{"formula": "L12 PtFe3", "sg": "#221", "xc": "vdW-DF3-opt2", "magnetic moment per atom [μB per atom]": 2.1, "experiment": "saturation moment per atom 2.24 μB (Cu3Au type, 0 K, ordered state)"}
{"formula": "ilmenite-type TiMnO3", "xc": "MS2", "remark": "in its own antiferromagnetic order", "magnetic moment per atom [μB per atom]": 0.0}
{"formula": "CuEr2BaO5", "sg": "#62", "xc": "PBE+D3", "remark": "in its own antiferromagnetic order; 4f moments left out", "magnetic moment per atom [μB per atom]": 0.0}
{"formula": "Co3YB2", "sg": "#191", "xc": "revTPSS", "magnetic moment per atom [μB per atom]": 0.0}
{"formula": "V2CAs MAX phase", "xc": "SCAN", "magnetic moment per atom [μB per atom]": 0.0}
{"formula": "V5Si3", "sg": "I4/mcm", "xc": "HSE06+D3", "magnetic moment per atom [μB per atom]": 0.0}
{"formula": "YbAs", "sg": "Fm-3m", "xc": "PBE+D3", "magnetic moment per atom [μB per atom]": 0.0}
{"formula": "ZnEu2BaO5", "sg": "#62", "xc": "PBE", "magnetic moment per atom [μB per atom]": 1.3}
{"formula": "xenotime YbPO4", "xc": "MS2", "remark": "in its own antiferromagnetic order", "magnetic moment per atom [μB per atom]": 0.0}
{"formula": "La5Si3", "sg": "I4/mcm", "xc": "HSE06+D3", "magnetic moment per atom [μB per atom]": 0.0}
{"formula": "EuKPSe4", "sg": "#11", "xc": "BEEF-vdW", "magnetic moment per atom [μB per atom]": 1.0}
{"formula": "CePO4", "sg": "#14", "xc": "AM05", "magnetic moment per atom [μB per atom]": 0.2}
{"formula": "Mn3Sm2Sb4S12", "sg": "#12", "xc": "r2SCAN", "remark": "in its own antiferromagnetic order; 4f moments left out", "magnetic moment per atom [μB per atom]": 0.0}
{"formula": "CeCoIn5", "sg": "P4/mmm", "xc": "vdW-DF3-opt2", "magnetic moment per atom [μB per atom]": 0.1}
{"formula": "L12 Pt3Sc", "xc": "LDA", "magnetic moment per atom [μB per atom]": 0.0}
{"formula": "inverse Heusler CoFe2Si", "xc": "PBEsol", "magnetic moment per atom [μB per atom]": 1.2, "experiment": "saturation moment per atom 1.22 μB (polycrystal, 5 K, SQUID magnetometry at 5 T)"}